At the r²SCAN level, ordered GaSe0.2S0.8 [Immm] shows a bulk modulus of 72 GPa.
According to PET-MAD-S 1.6 (machine-learned potential), C6Ge3Ta2Ti [P3m1] has a volume of 12.9 Å³ per atom.
According to r²SCAN, Pt4W [I4/m] (-1.2% (110) biaxial strain) has a lattice constant c of 3.859 Å, a density of 21.18 g/cm³, a mean distance to the nearest neighbour of 2.723 Å, a shortest distance from Pt to its first shell of neighbours of 2.720 Å, a longest distance from Pt to its first shell of neighbours of 2.914 Å and a strain normal to the (110) plane of 1.386 %.
According to r²SCAN, AlMnNb [P63/mmc] (at the lattice parameters of NbMnGa) has a density of states within about 0.2 eV of the Fermi level of 0.558 states/eV per atom, a spin polarisation near the Fermi level of 3.35 % and a largest spin moment on one atom of 3.403 μB.
According to MS1, ordered In0.6Ga0.4P [P4/mmm] has a volume of 20.7 Å³ per atom.
According to r²SCAN, FeSbSe [P21/c] (-1.2% (001) biaxial strain) (remark: doubtful) has a mean electron mass of 4.22 electron masses.
At the r²SCAN level, phi-AgIn2 [I4/mcm] (uniaxial strain ∥ [110]: +0.5%) (remark: doubtful: the k-mesh, or the interpolation on it, may be too coarse) shows an energy relative to the unstrained cell of -0.050 meV/atom and a uniaxial stress, positive in tension of 0.001 GPa.
According to GGA-PBEsol, AsAu2Se [R-3m] has a density of states within about 0.2 eV of the Fermi level of 0.456 states/eV per atom and a mean Fermi velocity of 8.474 10⁵ m/s.
At the TASK level, RbYbSe2 [P63/mmc] (on the lattice of KYbSe2) (remark: 4f levels left out) shows a calculated smallest direct gap of 4.132 eV.
At the r²SCAN level, ClEuF [P4/nmm] (uniaxial ε_[001] = +2%, ε⊥ = 0) shows a net moment of 2.33 μB per atom.
According to r²SCAN, Al3C2NTi6 [P6322] (+0.75% (0001) biaxial strain) has a lattice constant a of 5.304 Å, a lattice constant c of 13.55 Å, a density of 4.085 g/cm³, a mean distance to the nearest neighbour of 2.287 Å, a shortest distance from Al to its first shell of neighbours of 2.856 Å and a longest distance from Al to its first shell of neighbours of 3.064 Å.
According to rSCAN, ordered Cs0.5K0.5NaTe [I-4m2] (remark: doubtful: it includes the strain energy of another functional's geometry) has an energy of formation of -1.18 eV per atom.
According to LAK, YbIrIn5 [P4/mmm] has a volume of 24.1 Å³ per atom. Experimentally, YbIrIn5 (P4/mmm) has a volume of 22.57 Å³/atom (diffraction).
At the vdW-DF2 level, C46H26Br6N8O12 [P-1] (remark: doubtful) shows a hole mass (harmonic mean over directions) of 6.872 m_e.
According to GGA-PBEsol, AlPd7 [I4/mmm] (+0.8% (001) biaxial strain) has a volume of 14.4 Å³ per atom.
At the M11 level, F4Ge [C2/c] shows a calculated smallest direct gap of 14.13 eV.
According to r²SCAN, RbSc5Te8 [C2/m] (+2% uniaxial strain along [100]) has a lattice constant a of 21.96 Å, a lattice constant b of 4.173 Å, a lattice constant c of 10.29 Å, a density of 4.850 g/cm³, a mean distance to the nearest neighbour of 2.969 Å and a shortest distance from Rb to its first shell of neighbours of 3.882 Å. Measurements on RbSc5Te8 (C2/m) find a = 21.306, b = 4.139, c = 10.22 Å (on the paper's own axes).
According to PET-OMat-S (machine-learned potential), Ca2O3S3Ti2 [Fmm2] has a volume of 16.4 Å³ per atom.
At the HLE17 level, In3Al2N4Sb [R3m] (at 1.5 GPa) shows a density of states within about 0.2 eV of the Fermi level of 0.089 states/eV per atom.
At the vdW-DF3-opt2 level, P [Pm-3m] shows an energy relative to the Pa-3 structure of -834.8 meV/atom.
At the SevenNet-l3i5 (machine-learned potential) level, GePbSi [P-3m1] shows an energy of formation of 0.10 eV per atom.
At the HSE level, O7TaY3 [Cmcm] shows a calculated smallest direct gap of 5.183 eV.
At the r²SCAN level, Co2CuIr2PtSi6 [Pm] (remark: doubtful: the cells may differ in a second way, such as a distortion that only some of them made, so their differences needn't come from the stated change) shows a volume of 14.1 Å³ per atom.
According to MGGAC, Xe [Im-3m] (sheared by +3.6% between the [001] and [110] axes) has a calculated band gap of 8.12 eV. In the lab, unstrained Xe (solid, Fm-3m) shows a band gap of 9.33 eV.